First-principles data

- VPdGa (space group P$\bar{6}$2m): MACE-MPA-0 (machine-learned potential) C$_{44}$ 34.54 GPa, Poisson's ratio from the Hill-averaged bulk and shear moduli 0.326, speed of sound (longitudinal, polycrystalline) 4.632 km/s, transverse acoustic velocity v$_T$ in polycrystalline form 2.352 km/s, Θ$_D$ (elastic) 322.5 K
- 2H-CuAlO$_2$ (space group P6$_3$/mmc), (11$\bar{2}$0)-plane biaxial strain: -2.4%: DFT (PBEsol) static relative permittivity 9.5; vs experiment: unstrained CuAlO2 (R-3m): static permittivity = 9.3 (single crystal, in the basal plane, infrared reflectance and fringe fit)
- cubic ZnSe, (110)-plane biaxial strain: -1%: DFT (r2SCAN) calculated direct gap E$_g$,dir 1.879 eV; vs experiment: unstrained ZnSe (F-43m): band gap = 2.6 eV (0 K)
- CsPbTlCl6 (space group P312), +2% biaxial strain in the (11-20) plane: DFT (r2SCAN) a-axis lattice constant 7.320 Å, cell parameter along the c axis 7.679 Å, density 3.614 g/cm^3, average nearest-neighbor distance 2.749 Å, shortest bond length from Pb to its first coordination sphere 2.888 Å, maximum first-shell Pb–neighbour separation r$_{max}$ 2.927 Å
- Y2Si3Ge (space group C2221): PET-OMAD-S (machine-learned potential) arithmetic mean of the Voigt and Reuss shear moduli 25.59 GPa, isotropic Young's modulus in the Voigt–Reuss–Hill (VRH) scheme 69.50 GPa, highest Γ-point phonon frequency of the simulation cell 428.2 cm^-1, energy of mixing ΔE$_{mix}$ (reference states: YSi$_2$ and YGe$_2$, both in space group I41/amd) 10.45 meV atom⁻¹, Poisson's ratio from the Hill-averaged bulk and shear moduli 0.358, speed of sound (longitudinal, polycrystalline) 4.914 km/s
- In$_4$AsP$_3$ (space group Pm$\bar{3}$m), under uniaxial strain of -1% in the [110] direction: GFN1-xTB (tight binding) (remark: without LO-TO splitting) highest optical phonon frequency at Γ 279 cm^-1
- In$_2$GaSb$_3$ (space group I$\bar{4}$m2): PET-OMAD-S (machine-learned potential) enthalpy of formation -0.08 eV per atom
- pseudobrookite-type Al$_2$TiO$_5$, under uniaxial strain of -1.2% in the [010] direction: DFT (r2SCAN) (remark: without LO-TO splitting) highest optical phonon frequency at Γ 909 cm^-1
- MnRu$_2$Bi (space group Fm$\bar{3}$m): DFT (PBEsol) net magnetization 1.01 Bohr magnetons per atom
- wurtzite CdO: hybrid DFT (HSE06) calculated energy gap 1.10 eV; vs experiment: CdO (Fm-3m): optical gap = 2.29 eV (polycrystal, direct, Burstein-shifted, electron concentration 0.9 to 1.6e20 cm-3, photocurrent quantum yield spectra)
- AgIn$_2$ (space group P4/mmm): AM05 enthalpy of formation -0.02 eV per atom
- Fr$_3$Cs$_2$HBr$_4$ (space group C2/m): DFT (r2SCAN) enthalpy of formation -1.69 eV per atom
- In$_2$O$_3$ (space group R$\bar{3}$): DFT (r2SCAN) lowest optical phonon frequency at Γ (imaginary shown as negative) 112.0 cm^-1, average ε$_∞$ 4.251, orientationally averaged refractive index in the long-wavelength limit 2.062; vs experiment: In2O3 (Ia-3): electronic permittivity = 3.95, refractive index = 1.95 (at 1250 nm)
- SrMg6Ga2 (space group P4/mmm): DFT (PBEsol) bulk modulus B 41 GPa
- NaCl-type InTe, under uniaxial strain of -3% in the [111] direction: hybrid DFT (HSE06) average volume per atom 29.9 Å³/atom; vs experiment: unstrained InTe (Fm-3m): volume = 29.22 Å³/atom (diffraction)
- LaY$_2$C$_3$O$_9$F$_3$ (space group Amm2): r2SCAN-L average volume per atom 11.4 Å³/atom
- Rb2TaNbO6 (space group R3m), on the lattice of K2TaNbO6: hybrid DFT (HSE06) calculated energy gap 3.13 eV
- SrYAgSSe$_2$ (space group Cmcm), in the unit cell of BaYAgSSe$_2$: hybrid DFT (HSE06) calculated energy gap 2.47 eV
- V5W4 (space group P-3m1): DFT (r2SCAN) average DOS within approximately ±0.2 eV of the Fermi level 0.970 states/eV per atom
- Ga5AlP4Sb2 (space group Pmm2): PBEsol+D3(BJ) hole effective mass (harmonic mean over directions) 0.237 mₑ
- W$_2$Nb$_2$Si$_3$Ge (space group Pm): DFT (r2SCAN) density 9.395 g/cm^3, average nearest-neighbor distance 2.549 Å, a-axis lattice constant 5.280 Å, length of lattice vector b 3.177 Å, cell parameter along the c axis 7.484 Å, β angle of the conventional unit cell 90.02 degrees
- Sr$_2$VWO$_6$ (space group Fm$\bar{3}$m): DFT (PBEsol) (remark: not the ground state) density 7.114 g/cm^3, average nearest-neighbor distance 2.104 Å, a-axis lattice constant 7.789 Å, mean distance between the vanadium site and the 6 closest atoms 1.940 Å
- AuC4N3 (space group Ima2): HSE06+D3 highest Γ-point phonon frequency of the simulation cell 2416 cm^-1
- ZrSeTe (space group P63mc): DFT-LDA average DOS within approximately ±0.2 eV of the Fermi level 0.259 states/eV per atom
- ZnMoF$_6$ (space group R$\bar{3}$): DFT (r2SCAN) average volume per atom 13.1 Å³/atom
- InAl$_4$As$_2$Sb$_3$ (space group Cm), under uniaxial strain of -2% in the [010] direction: PET-OMAD-S+D3(BJ) (machine-learned potential) lowest optical phonon frequency at Γ (imaginary shown as negative) 37.21 cm^-1
- Sr$_3$Ti$_2$ZrO$_9$ (space group P$\bar{3}$m1), (0001)-plane biaxial strain: -1.2%: evGW@r2SCAN calculated direct gap E$_g$,dir 5.076 eV
- Hg4ZnS4Se (space group R3m): r2SCAN+rVV10 enthalpy of formation -0.37 eV per atom
- LaRhSi$_2$ (space group R$\bar{3}$m): vdW-DF3-opt1 average DOS within approximately ±0.2 eV of the Fermi level 0.422 states/eV per atom, mean carrier speed at the Fermi energy 4.438 10⁵ m/s
- Ga$_3$PSb$_2$ (space group P3m1), applied [0001]–[11$\bar{2}$0] shear of +4.5%: optB86b-vdW average DOS within approximately ±0.2 eV of the Fermi level 0.051 states/eV per atom
- Ba$_2$TaSnO$_6$ (space group P4/mmm), under uniaxial strain of -1.5% in the [110] direction: DFT (PBEsol) average volume per atom 14.3 Å³/atom
- Zr$_4$In$_3$ (space group P6/mmm): MS0 average volume per atom 21.9 Å³/atom